Simulation summary

cubic Al₃InSb₄ (P4̄3m, no. 215) | HSEsol | theoretical band gap Eg: 1.47 eV
monoclinic AsPRu (P2/m, no. 10) | ensemble Monte Carlo (on r2SCAN's valleys corrected by HSE06) | (v_peak − vd(2E_peak))/v_peak for electrons: 14 % | electron vd,max: 1.01 10⁷ cm/s | electric field to reach 90% of the maximum electron drift velocity: 58 kV/cm | electron drift mobility in the field direction from Monte Carlo simulation: 330 cm²/Vs | average electron energy at 100 kV/cm: 0.163 eV | average electron velocity over the first 50 nm at 100 kV/cm: 1.11 10⁷ cm/s
NaScGe2O6 (C2/c) | G₀W₀@r2SCAN (with r2SCAN's spin-orbit coupling added) | minimum vertical band gap from one-shot GW with spin-orbit coupling: 6.72 eV | theoretical ΔEg (direct minus fundamental, SOC-corrected G0W0): 0.04 eV
tetragonal BeGeP₂ (I4̄2d, no. 122) | hybrid DFT (HSE06) | theoretical Eg^dir: 1.90 eV | ρ: 3.43 g cm⁻³ | signed distance to the hull of all other phases (positive above): -39 meV/atom
orthorhombic aluminum arsenite (AlAsO₃) (Pnma, no. 62), temperature: 300 | r2SCAN+rVV10 | lattice thermal conductivity along [001] at 300 K obtained by solving the BTE with r2SCAN force constants: 6.27 W m⁻¹ K⁻¹
trigonal CaSb₄Te₇ (P3̄m1, no. 164), start: r²SCAN | GW (G₀W₀@r2SCAN) | theoretical band gap Eg: 0.65 eV
Ta5GeSi2 (I4/mcm) | DFT (r2SCAN) | net magnetic moment μ: 0.00 μB/atom
Mn3Sn(PO4)4 (Pm) | r2SCAN, with a whole hole | X-ray absorption cross section at the first maximum of the phosphorus K edge in the full-core-hole approximation: 0.715 Mb | P K-edge first-peak energy with a full core hole: 2152.24 eV | P K-edge E0 (first inflection, FCH): 2151.4 eV | energy of the strongest P K-edge peak (full core hole): 2152.2 eV
triclinic Ag₂O₇V₂ (P1̄, no. 2) | r2SCANh | maximum local magnetic moment: 0.49 Bohr magnetons | Js: 0.00 T | energy of the lowest non-ferromagnetic order relative to the ferromagnetic state: -172 meV per magnetic atom
layered LiCoO2 (R-3m) | hybrid DFT (HSE06) | theoretical Eg^dir: 4.33 eV
cotunnite-type thorium disulfide | optB86b-vdW | ρ: 7.38 g cm⁻³ | signed distance to the hull of all other phases (positive above): -105 meV/atom; vs expt.: density 7.3 g/cm³ (pycnometry)
cubic SiW (210) (P2₁3, no. 198) | DFT (r2SCAN) | E_surf: 2.53 J/m²
orthorhombic AlLa₃O₆ (Cmc2₁, no. 36) | Boltzmann equation in r2SCAN | wave-like tunneling fraction of the lattice thermal conductivity at 300 K from the Boltzmann transport equation with r2SCAN: 12.51 % | κL,max/κL,min (r2SCAN, 300 K): 1.84 | minimum over directions of the r2SCAN lattice thermal conductivity (LTC) at 300 K: 2.26 W m⁻¹ K⁻¹ | r2SCAN average phonon linewidth-to-frequency ratio at 300 K: 2.5 % | r2SCAN BTE lattice thermal conductivity at 300 K, averaged over x, y and z: 3.09 W m⁻¹ K⁻¹
tetragonal BNbO₄ (I4₁/amd, no. 141) | hybrid DFT (HSE06) | average volume per atom: 8.8 A^3/atom; vs expt.: volume 8.81 Å³/atom (diffraction)
orthorhombic AuOY₃ (001) (Pnma, no. 62) | r2SCAN+rVV10 | E_surf: 1.50 J/m²
trigonal CdGeO₆Te (P312, no. 149) | a fit to the RPA's screening (on r2SCAN's bands) | inverse screening radius: 1.45 Å⁻¹